First-principles data

r2SCAN+D3(BJ) run on Zr3TiSe2Te6 (P2/m), -1% biaxial strain in the (001) plane finished: unit-cell edge length a = 9.327 angstrom, unit-cell parameter b = 3.844 angstrom, length of lattice vector c = 9.531 angstrom, mass density = 6.052 g/cm³, average nearest-neighbor distance ⟨dNN⟩ = 2.754 angstrom, shortest center-to-vertex distance in the Se coordination polyhedron = 2.668 angstrom
HSE06 run on ordered Cd0.5Mg0.5Se0.25S0.75 (C2, #5) finished: calculated smallest valence-to-conduction band gap at the same k-point = 2.987 eV
rev-vdW-DF2 run on ordered Cd0.25Hg0.5Zn0.25Te (R3m, #160) (remark: doubtful: it includes the strain energy of another functional's geometry) finished: formation enthalpy = -0.2 eV per atom
r2SCAN+D3(BJ)-ATM run on ScAuS2 (P3m1, #156) finished: lowest zone-centre optic mode frequency (negative when imaginary) = -77.62 1/cm, mean electronic dielectric constant ε∞ = 9.639, mean long-wavelength refractive index = 3.105
HISS run on Pb3SnSeS3 (Cm, #8) (remark: doubtful: the cells may differ in a second way, such as a distortion that only some of them made, so their differences needn't come from the stated change) finished: calculated bandgap energy = 0.8 eV
GFN1-xTB (tight binding) run on ordered Ga0.75Al0.25As (P-4m2, #115) finished: volume per atom = 23 Å³/atom
r2SCAN+SOC run on ordered Pt3Si0.5Ge1.5 (C2/m, #12) finished: volume per atom = 16 Å³/atom
r²SCAN run on RuPdGa2 (P4/mmm, #123) finished: mass density = 10.36 g/cm³, average nearest-neighbor distance ⟨dNN⟩ = 2.624 angstrom, unit-cell edge length a = 4.245 angstrom, length of lattice vector c = 3.087 angstrom, average distance from the Pd site to its 8 nearest neighbors = 2.624 angstrom
r²SCAN run on Zr3NiAgCuAl3 (P-6, #174) finished: electronic density of states near the Fermi level (within about 0.2 eV) = 0.467 states/eV per atom
HISS+SOC run on ordered CuInS0.5Te1.5 (C2, #5) finished: volume per atom = 28 Å³/atom
vdW-DF run on TaBiO5 (C2/c, #15) finished: harmonic mean of the directional hole effective masses = 2.823 m₀
r²SCAN run on thortveitite (Sc2Si2O7) (C2/m, #12), (001)-plane biaxial strain: -1.2% finished: longest O–X distance (X = first-shell neighbor) = 1.631 angstrom, lattice strain perpendicular to the (001) planes = 1.193 %
PET-OMat-S (machine-learned potential) run on Sn2Ge3Se2Te3 (Cm) finished: formation enthalpy = -0.2 eV per atom
HISS run on K2PbSb2 (Ibam, #72) finished: calculated smallest valence-to-conduction band gap at the same k-point = 0.940 eV, harmonic mean of the directional hole effective masses = 0.460 m₀
LDA run on AlSiCN (P3m1, #156), -2.4% axial strain along [11-20] at fixed cross-section finished: calculated bandgap energy = 3.0 eV
HSE06 run on ordered CaSe0.5Te0.5 (P-6m2, #187) finished: calculated bandgap energy = 3.1 eV
revTPSS run on Pd2In3 (P-3m1, #164), -1% [11-20] uniaxial strain finished: calculated bandgap energy = 0.0 eV
PBEsol+SOC run on ordered Zr0.5Ti0.5Au4 (P4/m, #83) finished: calculated bandgap energy = 0.0 eV
modified Tersoff (force field) run on Si (P21/m), at 4 GPa finished: volume per atom = 20 Å³/atom [observed: Si (Fd-3m) at ambient pressure: volume = 20.02 Å³/atom (diffraction)]
PBEsol+DMFT run on TiTaSi2 (P2/m, #10) finished: maximum dynamically screened moment of a d shell in the paramagnetic state = 0.161 Bohr magnetons, largest equal-time local magnetic moment of any d shell = 1.616 Bohr magnetons, effective mass enhancement = 1.084
HSE06 run on CsAgAsCl6 (C2, #5), +1% axial strain along [001] at fixed cross-section (remark: doubtful: the average over energy may be far from the value at the Fermi level itself, and can even change the other way) finished: electronic density of states near the Fermi level (within about 0.2 eV) = 0.486 states/eV per atom
HSE06 run on Sn2GeSSe5 (P3m1, #156) finished: calculated bandgap energy = 0.6 eV
PET-MAD-S 1.6+D3(BJ) (machine-learned potential) run on Ga6AsP3Sb2 (P1, #1) finished: lowest zone-centre optic mode frequency (negative when imaginary) = 60.22 1/cm
SCAN+rVV10 run on Zn2HfO4 (C2/m, #12) finished: effective mass of electrons = 0.35 m₀